monoclinic LaNbO4: calculated and measured properties

Bulk modulus. Measurements give 111 GPa. Calculations give 103 GPa with r2SCAN meta-GGA, 116.9 GPa with PET-OMAD-S (machine-learned potential), 103 GPa with r²SCAN+U, 127.2 GPa with DFT (PBEsol) and 123 GPa with r²SCAN+rVV10.

Volume. Measurements give 13.95 Å³/atom (diffraction). Calculations give 13.18 Å³/atom with DFT-LDA, 14.39 Å³/atom with CHGNet 0.3.0 (machine-learned potential), 13.91 Å³/atom with PBE0, 13.99 Å³/atom with r2SCAN meta-GGA, 13.67 Å³/atom with PET-MAD-S 1.6+D3(BJ) (machine-learned potential), 13.86 Å³/atom with r²SCAN+D4, 13.9 Å³/atom with r²SCANh, 14.78 Å³/atom with revPBE, 14.44 Å³/atom with DFT (PBE), 13.94 Å³/atom with HSE06 hybrid DFT, 14.51 Å³/atom with PET-OMat-S (machine-learned potential), 13.95 Å³/atom with PBE+D3, 13.58 Å³/atom with DFT (PBEsol) and 13.69 Å³/atom with HISS.

Density. Experiment gives 5.906 g/cm³ (monoclinic, powder, X-ray density, XRD unit cell). Calculations give 5.89 g/cm³ with r²SCANh, 5.88 g/cm³ with PBE0, 5.85 g/cm³ with r²SCAN+U, 6.03 g/cm³ with DFT (PBEsol), 6.1 g/cm³ with HSEsol, 5.872 g/cm³ with HSE06 hybrid DFT, 5.85 g/cm³ with r2SCAN meta-GGA and 5.94 g/cm³ with r²SCAN+rVV10.